Computed values

Cs₂TaSI₅ [I4mm, tetragonal] by r²SCAN+rVV10 => computed band gap Eg 1.10 eV
Tb₂CBrCl [P3m1, trigonal] by HSE06 (remark: 4f levels left out) => computed minimum direct band gap 1.48 eV
Pt₂Si₃ [Pnma, orthorhombic] by r²SCAN => real permittivity ε′ at 633 nm 8.0, absorptive part ε2 of the complex permittivity for 633 nm light 18
perovskite barium zirconium trisulfide [Pnma, orthorhombic] by HSE06 => computed minimum direct band gap 1.80 eV, computed band-gap energy (incl. SOC) 1.76 eV [observed: band gap = 1.83 eV (distorted perovskite, powder, diffuse reflectance and transmittance), band gap = 1.81 eV (distorted perovskite, ceramic, 300 K, photoluminescence)]
ZrS2 [Fd-3m] by r²SCAN => elastic stiffness constant C11 71.7 GPa, elastic stiffness constant C12 29.8 GPa, elastic stiffness constant C44 37.8 GPa
LaPuH₂Cl₄ [P6̄m2, hexagonal] by r²SCAN+rVV10 => computed minimum direct band gap 0.90 eV, computed band-gap energy (incl. SOC) 0.55 eV
K₂CuPt₂O₆ [C2/m, monoclinic] by r²SCAN+U => saturation magnetization 0.076 T
FrAuThTe3 [Cmcm] by r²SCAN+rVV10 => E_form -1.16 eV atom⁻¹
SrAu₁₀Sn [Pmmm, orthorhombic] by r²SCAN => Au 5d orbital occupancy per atom 9.8, occupied Au 5d band center relative to the Fermi level -4.43 eV, Sn 5s orbital occupancy per atom 1.9, occupied Sn 5s band center relative to the Fermi level -6.61 eV, Sn 5p orbital occupancy per atom 2.5, occupied Sn 5p band center relative to the Fermi level -2.97 eV
Zr₂CoRu [P4/mmm, tetragonal] by r²SCAN => volume-normalized absorption cross section of a small nanosphere in water (400–700 nm) 10 μm²/μm³, volume-normalized absorption cross section of a small nanosphere in water (700–1350 nm) 5.5 μm²/μm³
InSb₃S₆ [P2₁/m, monoclinic] by r²SCAN+rVV10 => hole effective mass along b 0.82 m0, hole effective mass at 4 degrees from the crystallographic a direction 1.0 m0, hole eff. mass (4° from ab-plane normal) 4.8 m0
AgAlGeSe₄ [I4̄, tetragonal] by r²SCAN+rVV10 => G 16.4 GPa, modulus of elasticity 43.0 GPa, Poisson's ratio 0.31, calculated density 4.88 g cm⁻³, B 36.9 GPa, A^U 1.6
Sc₆Au₅Sn [Immm, orthorhombic] by r²SCAN => R(450 nm) 38 %, R(550 nm) 37 %, R(633 nm) 42 %, R(650 nm) 43 %
TiTaSi₂As₂ [P4mm, tetragonal] by r²SCAN => bare intraband plasma frequency ħω_p 3.64 eV, lowest unscreened intraband plasma energy over electric-field directions 2.07 eV, energy of the lowest-lying plasmon 20.23 eV, solar-weighted absorptance of an optically thick sample 51 %, daylight transmission at 10 nm thickness 20 %, bandwidth of hyperbolic dispersion 0.00 eV
Ti₃Ru₂Au [P4/mmm, tetragonal] by r²SCAN => volume 15.3 Å³/atom
LaMgPt₂Ga₂ [P3̄m1, trigonal] by r²SCAN => E_form -0.98 eV atom⁻¹
TiTaV4 [F-43m] by r²SCAN => mean atoms-in-molecules (AIM) basin volume for Ti 11.2 Å3, mean atoms-in-molecules (AIM) basin volume for Ta 20.1 Å3, mean atoms-in-molecules (AIM) basin volume for V 14.4 Å3
NbV₃Cr₄ [P4/mmm, tetragonal] by r²SCAN => real permittivity ε′ at 633 nm 18, absorptive part ε2 of the complex permittivity for 633 nm light 23
CsEuTaS4 [P21/m] by r²SCAN+rVV10 => volume 30.1 Å³/atom
ScHfZn4 [Pmmm] by r²SCAN => absorptive part of the interband relative permittivity at 0.5 eV 55, absorptive part of the interband relative permittivity at 0.75 eV 16, absorptive part of the interband relative permittivity at 1 eV 19, absorptive part of the interband relative permittivity at 1.25 eV 25, absorptive part of the interband relative permittivity at 1.5 eV 22, absorptive part of the interband relative permittivity at 2 eV 13
Ti₈PdAu₃ [P4/mmm, tetragonal] by r²SCAN => bandwidth of hyperbolic dispersion 0.00 eV, mean ε2 over 800–2500 nm (interband only, no Drude term) 36
PmRhH6 [R-3m] by r²SCAN => valence-band hole effective mass within the ab plane 0.38 m0, mh* along c 0.28 m0
Y3Te2S [C2/m] by r²SCAN+rVV10 => real permittivity ε′ at 633 nm -3.2, absorptive part ε2 of the complex permittivity for 633 nm light 8.3
Ca₂Ag₄Zn₃Al [P4̄m2, tetragonal] by r²SCAN => E_form -0.21 eV atom⁻¹
CuCo2(AsO4)2 [P-1] by r²SCAN+U => average electron effective mass 6.70 m0
Y₃MgO [Pm3̄m, cubic] by r²SCAN => Y–O nearest-neighbor distance 2.42 Å, Y–Mg nearest-neighbor distance 3.42 Å
Li₂C₅O₅·2H₂O [C2/c, monoclinic] by r²SCAN+rVV10 => average Bader charge of Li 0.91 e, average Bader charge of H 0.64 e, average Bader charge of C 0.89 e, average Bader charge of O -1.26 e
La6RhBr10 [P-1] by r²SCAN+rVV10 => electric field gradient Vzz at Rh 18.7 ×10²¹ V/m², asymmetry parameter of the electric field gradient at Rh 0.12
MnSe₅ [P2/m, monoclinic] by r²SCAN+rVV10 => volume 22.6 Å³/atom
Na₂ErYSe₄ [P2/m, monoclinic] by HSE06 (remark: 4f levels left out) => computed band gap Eg 2.66 eV
C₁₆H₁₄AuI₃N₂S₄ [P2₁/m, monoclinic] by r²SCAN+rVV10 => mean atoms-in-molecules (AIM) basin volume for N 10.6 Å3, mean atoms-in-molecules (AIM) basin volume for H 6.4 Å3, mean atoms-in-molecules (AIM) basin volume for Au 28.0 Å3, mean atoms-in-molecules (AIM) basin volume for C 10.0 Å3, mean atoms-in-molecules (AIM) basin volume for S 25.4 Å3, mean atoms-in-molecules (AIM) basin volume for I 47.6 Å3
Pd₁₃Sb₂ [P1̄, triclinic] by r²SCAN => ρλ along the worst axis 17.2 ×10⁻¹⁶ Ω m²